Computed values

Y3LaO6 [R3, #146] by PBE → hole mass (harmonic mean over directions) 1.765 m_e
2H-WSe2 [P63/mmc], +2% uniaxial strain along [1-100] by optB88-vdW → hole mass (harmonic mean over directions) 0.753 m_e; vs expt.: WSe2 (monolayer, P63/mmc): hole mass 0.45 m_e (monolayer, temperature dependence of Shubnikov-de Haas oscillation amplitude)